DFT results

Ti4SrBa3O12 (space group No. 107), vanadium-on-Ti substitution by r²SCAN, against HSE06's band edges => depth of the donor charge transition level from the CBM 1.04 eV, acceptor ionization energy ΔE_A from the valence band edge 2.56 eV, ionisation energy of the defect's deepest level with respect to the closer band edge 1.04 eV
VNb2C2 (space group No. 166), without spin polarization by DFT-r2SCAN => ΔH_f -0.56 eV atom⁻¹
Li2AuGe (space group F-43m) by r²SCAN+rVV10 => calculated VBM–CBM gap 0.00 eV
1T-HfS2 (space group P-3m1) by DFT-HSE06 => calculated VBM–CBM gap 1.94 eV; vs experiment: band gap = 1.96 eV (1T octahedral layered)
BiSb3S6 (space group No. 26) by r²SCAN+rVV10 => volume per atom 24.7 A^3/atom
ZnSr (space group No. 62), (1 0 2) face by DFT-r2SCAN => γ_surf 0.54 J m-2
CrMgO4 (space group No. 63), (1 1 2) face, without spin polarization by DFT-r2SCAN => γ_surf 0.56 J m-2
Be2SnSiAs4 (space group I-4), Ga on Si's site by the study of a defect (r²SCAN, against HSE06's band edges) => defect formation energy at mid-gap under the most favorable growth conditions -0.20 eV, mid-gap defect formation energy minimised over sites and allowed chemical potentials -0.20 eV
Zr3GaC2 (space group P63/mmc) by DFT-r2SCAN => particle elongation (Gibbs–Wulff construction) 1.15, Wulff shape flatness 1, fractional area of the dominant set of symmetry-equivalent faces on the Wulff polyhedron 51 %, area-weighted mean surface energy from the Wulff construction 2.04 J m-2, E_form (5 nm NP) -0.657 eV atom⁻¹, Wulff shape sphericity Ψ 0.93
Sr2PbO4 (space group Pbam) by r²SCAN+rVV10 => net spin moment 0.00 μ_B/atom
Cu16Ca15SrO32 (space group No. 139) by r²SCAN+U => G-modulus 74 GPa, Young's modulus E 188 GPa
InIr2Tb2 (space group No. 15), (1 0 1) face by DFT-r2SCAN => γ_surf 1.16 J m-2
Si3C (space group P-4m2) by DFT-r2SCAN => particle elongation (Gibbs–Wulff construction) 1.05, Wulff shape flatness 1, fractional area of the dominant set of symmetry-equivalent faces on the Wulff polyhedron 97 %, area-weighted mean surface energy from the Wulff construction 0.77 J m-2, E_form (5 nm NP) 0.362 eV atom⁻¹, Wulff shape sphericity Ψ 0.86
BiLaO3 (space group No. 15) by DFT-HSE06 => calculated lowest direct bandgap 4.23 eV
PdLu2O4 (space group No. 64) by the study of doping limits (r²SCAN, against HSE06's band edges) => n-type Fermi-level pinning position below the conduction band edge -0.147 eV, VBM-referenced Fermi energy at the hole-doping limit 0.30 eV
PrCsS2 (space group No. 166) by DFT-r2SCAN => energy separation to the next conduction band at the CBM 2.54 eV, minimum splitting between the top two valence bands near the VBM 0.00 eV, lowest hole effective mass in any crystal direction 0.81 mₑ, maximum eigenvalue of the hole effective-mass tensor 3.99 mₑ, magnitude of the exchange splitting of the valence band edge 0.00 eV, energy separation between the highest and second-highest valence bands at the VBM k-point 0.00 eV
SrCa3Hf4O12 (space group Pm) by r²SCAN+rVV10 => net spin moment 0.00 μ_B/atom
Ba24W7O42(SO6) (space group Fm-3m) by DFT-r2SCAN => volume per atom 17.0 A^3/atom
RuTi7Zn8N16 (space group No. 1), without spin polarization by r²SCANh => ΔH_f -0.90 eV atom⁻¹
Tb3Cu4Sn2Ge2 (space group Immm) by DFT-r2SCAN => ρ 8.85 g/cm3, energy relative to the most stable decomposition products -21 meV per atom, total DOS at the Fermi energy 0.20 per eV per atom
FeMnY2O6 (space group No. 14) by DFT-r2SCAN => G-modulus 78 GPa, Young's modulus E 204 GPa
Ga2Sr3O6 (space group No. 4) by HSE06+D3 => calculated VBM–CBM gap 4.38 eV
HgCu2SiTe2Se2 (space group No. 5) by DFT-r2SCAN => ρ 6.35 g/cm3, energy relative to the most stable decomposition products 33 meV per atom, cohesive energy (E_coh) 3.06 eV atom⁻¹
Ag2Sr (space group No. 74) by DFT-PBEsol => net spin moment 0.00 μ_B/atom
BaP2 (space group No. 14) by DFT-HSE06 => calculated VBM–CBM gap 1.14 eV
Ta2Ba2O7 (space group No. 63) by DFT-r2SCAN => ΔH_f -3.30 eV atom⁻¹
LaGeS3 (space group No. 14) by a search for surface states (r²SCAN+rVV10) (remark: may differ on a face or cut of like energy) => calculated band gap of the surface at the semilocal level 2.24 eV
chalcopyrite SnBeAs2 (space group No. 122), (1 1 2) face by r²SCAN+rVV10 (remark: may be polar) => γ_surf 1.02 J m-2
NiTc2U (space group No. 139) by DFT-r2SCAN => ρ 13.50 g/cm3, energy relative to the most stable decomposition products 242 meV per atom, cohesive energy (E_coh) 5.59 eV atom⁻¹, total DOS at the Fermi energy 1.28 per eV per atom
Zn2GeO4 (space group No. 148) by an optimally tuned hybrid with spin-orbit coupling => calculated VBM–CBM gap 5.36 eV; vs experiment: band gap = 4.6 eV (willemite)
TaNi5Cu2 (space group I4/mmm) by DFT-r2SCAN => G-modulus 88 GPa, Young's modulus E 231 GPa
FeThAsN (space group No. 129), O interstitial by DFT-r2SCAN (remark: may include the filling of a band) => binding energy for single-O insertion 1.27 eV